Boltzmann equation in PET-OMat, on a structure that the potential relaxed and DFT didn't gives C2CrLiO6 (R-3) (temperature: 300, grain: 20) (remark: without scattering by spins) an average κL at room temperature (MLIP, BTE) of 6.30 W/(m·K), a phonon thermal conductivity in the direction of highest conductivity at room temperature from Boltzmann transport calculations with an ML potential of 8.26 W/(m·K), a smallest principal value of the MLIP-based BTE lattice thermal conductivity tensor at room temperature of 2.38 W/(m·K), a lattice thermal conductivity anisotropy ratio κ_max/κ_min at room temperature (BTE, machine-learned potential) of 3.48, an orientation-averaged phonon thermal conductivity at room temperature excluding phonon-isotope scattering (BTE with MLIP force constants) of 6.34 W/(m·K) and a lattice contribution to the a-axis thermal conductivity at room temperature (MLFF + BTE) of 8.26 W/(m·K).
r2SCAN meta-GGA predicts that the (010) surface of Zr5Cu6 (Cmmm) has a surface energy γ of 1.64 J/m².
r2SCAN meta-GGA gives FeHoRu (Imma) a cell volume per atom of 16.9 Å³ per atom.
r²SCAN+U, with PBEsol+U's ε∞ gives Bi2Fe2H2O10Zn (P2_1/c) a maximum zone-center phonon frequency with LO-TO splitting of 3407 cm-1.
r2SCAN meta-GGA gives CrFeCo4Al2 (R-3m) a cell volume per atom of 11.3 Å³ per atom.
r²SCAN+rVV10 predicts that Al4O11Y4 (P1) has a calculated density of 5.27 g/cm³, an energy above the convex hull of competing phases of 82 meV atom⁻¹ and an E_coh of 6.88 eV/atom.
phonons at Γ and the response to a field (r²SCAN+rVV10) gives GeP4SnZn2 (I-4) a static dielectric constant εs (AMSET input) of 12.5 and an effective PO phonon energy ħω_PO of 43 meV.
r²SCAN, from the optical spectrum predicts that TiTaCu (P4/nmm) has a free-carrier plasma frequency ωp of 5.24 eV.
r²SCAN, of the electrons alone, at long wavelengths gives InSe3Si (P-31m) a birefringence magnitude of 0.549 and a RI of 2.772.
r2SCAN meta-GGA gives the Ag2GaInO4 (11-20) surface (P-3m1) a surface energy γ of 0.85 J/m².
r2SCAN meta-GGA gives Hf3Co8Ga (R3m) a shear modulus G of 57 GPa and a tensile modulus of 154 GPa.
HSE06 hybrid DFT gives cubic AsB (F-43m) (temperature: 300) a phonon thermal conductivity along c at room temperature from Boltzmann transport calculations with the HSE06 hybrid functional of 1572.22 W/(m·K). In the lab, it shows a thermal conductivity of 1300 W/(m K) (cubic).
r2SCAN meta-GGA predicts that Ga6Sc5Zr5 (Amm2) has a shear modulus G of 68 GPa and a tensile modulus of 166 GPa.
HSE06 hybrid DFT gives α-AlCl4Cu a calculated Eg (direct) of 4.70 eV. Experiment gives it an optical gap of 4.3 eV (powder, diffuse reflectance edge).
GGA-PBEsol predicts that Ru5Si3 (Pbam) has a formation enthalpy of -0.49 eV/atom.
r²SCAN+rVV10 gives Cd2Te5Tl5 (C2/m) a cell volume per atom of 33.9 Å³ per atom.